Task: estimate the HSE06@PBE result for GeS2 (P42/nmc).
Answer: calculated smallest direct gap 2.293 eV

Task: estimate the PBEsol result for a (11$\bar{2}$0)-oriented rubidium hexafluoroantimonate surface (R$\bar{3}$) (slab thickness = 7.7 Å).
Answer: ionization energy 9.75 eV

Task: estimate the r2SCAN result for a (100)-oriented BiCuSeO surface (P4/nmm) (slab thickness = 5.8 Å).
Answer: surface energy 0.61 J/m2

Q: What does LDA give for a (110)-oriented FePtNi$_{2}$ surface (Pmmm) (slab thickness = 8.3 Å)?
A: The work function is 5.54 eV.

Task: estimate the PBE+D3(BJ) result for a sheet of HfPtSSe$_{3}$ (Cm) (1 monolayer).
Answer: calculated smallest direct gap 1.003 eV

Task: estimate the PBEsol+D3 result for a neutral Vac$_{\mathrm{In}}$ center in InGaP$_{2}$ (P3m1) (supercell of 36 atoms) (remark: doubtful).
Answer: net spin moment of the cell 0.250 μB and largest spin moment on one atom 0.114 μB

Q: What does HSE06 give for the (010) surface of Bi4S3Te3 (Cm) (8.4 Å film)?
A: The ionization energy is 5.28 eV.

Task: estimate the LDA result for a sheet of ScBiSb2Te6 (remark: doubtful).
Answer: electron affinity 4.26 eV

Task: estimate the PBEsol result for NbIrSi (Pnma).
Answer: lattice constant a 6.393 Å, lattice constant b 3.781 Å, lattice constant c 7.262 Å, density 11.85 g/cm³, mean distance to the nearest neighbour 2.485 Å and shortest distance between two atoms 2.394 Å
In experiments on it, a = 6.413, b = 3.795, c = 7.277 Å (diffraction, on the paper's own axes).

Task: estimate the AM05 result for a Zn$_{\mathrm{Cu}}$ center in cuprite (red copper oxide) (1/16 substitution) (remark: doubtful: it includes the strain energy of another functional's geometry).
Answer: substitution energy -0.09 eV

Task: estimate the r2SCAN result for PtGeSb2Te5 (P3m1) (remark: doubtful: the k-mesh, or the interpolation on it, may be too coarse).
Answer: density of states within about 0.4 eV of the Fermi level 0.542 states/eV per atom

Q: What does PBEsol give for the (110) surface of CrFeCoZn (F-43m) (6.1 Å film)?
A: The work function is 4.62 eV.

Q: What does PBE give for a neutral Cu$_{\mathrm{Al}}$ center in AlCu (R$\bar{3}$m) (supercell of 32 atoms) (remark: doubtful)?
A: The density of states within about 0.4 eV of the Fermi level is 0.329 states/eV per atom.

Q: What does PBEsol give for TiAl$_{2}$N$_{3}$ (Pmmn)?
A: The volume is 8.7 Å³/atom.

Q: What does revPBE give for a (001)-oriented rutile molybdenum(IV) oxide surface (P4$_{2}$/mnm) (slab thickness = 6.7 Å)?
A: The density of states within about 0.2 eV of the Fermi level is 0.214 states/eV per atom.

Q: What does PBE give for a (110)-oriented HP3-silicon(IV) sulfide surface (slab thickness = 11.4 Å)?
A: The mean distance to the nearest neighbour is 2.108 Å, the distance between the film's outermost nuclei is 11.89 Å and the shortest distance between two atoms is 1.955 Å.

Q: What does PBEsol give for a Zr$_{\mathrm{Hf}}$ center in HfTi$_{4}$N$_{5}$ (R$\bar{3}$m) (1/4 substitution)?
A: The density of states within about 0.4 eV of the Fermi level is 0.395 states/eV per atom.

Task: estimate the PBE result for the (11-20) surface of ScTe2Sb3Se (R3m) (10.4 Å film).
Answer: density of states within about 0.2 eV of the Fermi level 0.297 states/eV per atom

Task: estimate the SCAN result for TaMoS$_{4}$ (Pm).
Answer: density of states within about 0.2 eV of the Fermi level 0.402 states/eV per atom

Q: What does PBE+D3(BJ) give for a sheet of In$_{6}$Se$_{5}$S (Cm) (1 monolayer)?
A: The mean distance to the nearest neighbour is 2.625 Å, the height between the outermost atoms is 5.433 Å, the lattice constant a is 3.992 Å and the lattice constant b is 20.70 Å.

Q: What does PW91 give for the (001) surface of rock-salt HfN (Fm-3m) (4.5 Å film)?
A: The work function is 2.84 eV.
Experiment gives HfN (Fm-3m) a work function of 3.7 eV.

Task: estimate the LDA result for GaAl$_{5}$AsP$_{5}$ (Pmm2).
Answer: calculated band gap 1.33 eV

Task: estimate the MACE-MPA-0 (machine-learned potential) result for Co$_{3}$Au (Pm$\bar{3}$m).
Answer: volume 12.7 Å³/atom

Task: estimate the r2SCAN result for NaAlGe (P4/nmm).
Answer: density of states within about 0.4 eV of the Fermi level 0.109 states/eV per atom

Q: What does PBE+D3(BJ) give for W2S3Se (Pm)?
A: The calculated smallest direct gap is 1.515 eV.

Q: What does vdW-DF-cx give for a sheet of Hf$_{2}$ZrSe$_{4}$Te$_{2}$ (C2/m) (1 monolayer) (remark: doubtful)?
A: The density of states within about 0.2 eV of the Fermi level is 0.137 states/eV per atom.

Task: estimate the optB86b-vdW result for Na3MnCAsO7 (P21/m).
Answer: largest spin moment on one atom 4.452 μB

Task: estimate the HSE06@PBE result for a (11$\bar{2}$0)-oriented Ge$_{2}$Si surface (P3m1) (5.9 Å layer with hydrogen surface passivation).
Answer: calculated band gap 2.14 eV

Task: estimate the WC result for a neutral Pd$_{\mathrm{P}}$ center in Pd$_{5}$InP (P4/mmm) (28-atom simulation cell, with respect to the elemental phases) (remark: doubtful: it includes the strain energy of another functional's geometry).
Answer: formation energy 3.88 eV

Q: What does PBE give for a neutral Vac$_{\mathrm{In}}$ center (site 1 of 3) in In$_{3}$AlP$_{3}$As (Pm) (32-atom simulation cell, with respect to the elemental phases)?
A: The formation energy is 4.09 eV.

Task: estimate the PBEsol result for a (11$\bar{2}$0)-oriented MgZnTe$_{2}$ surface (R3m) (slab thickness = 4.4 Å).
Answer: surface energy 0.29 J/m2

Task: estimate the HSE06 result for a neutral Vac$_{\mathrm{Ba}}$ center in barium aluminum tantalate (P4/mmm) (supercell of 40 atoms) (remark: doubtful).
Answer: calculated widest gap near the Fermi level 1.525 eV and net spin moment of the cell 2 μB